monoclinic Bi2(SeO4)(TeO3)2 (space group C2/c, #15) by r²SCAN+rVV10 → volume 15.0 Å³ per atom; vs observed: volume = 14.83 Å³/atom (173 K, diffraction)
Cu3Be (space group P4/mmm) by r2SCAN → density 7.92 g/cm³, energy above competing phases 11 meV/atom, cohesive energy 3.91 eV/atom, states at Fermi level 0.27 per eV per atom
rhombohedral Mg2MnWO6 (space group R3, #146), transition: Néel by HSE06 fit to orders → mean-field Néel temperature by the fit to orders in HSE06 14 K, Curie-Weiss temperature by the fit to orders in HSE06 -29 K, magnon bandwidth by the fit to orders in HSE06 2 meV, magnon speed by the fit to orders in HSE06 1.6 km/s
ScTcGa (space group Imma) by r2SCAN → density 7.03 g/cm³, energy above competing phases -15 meV/atom, cohesive energy 4.91 eV/atom, states at Fermi level 0.72 per eV per atom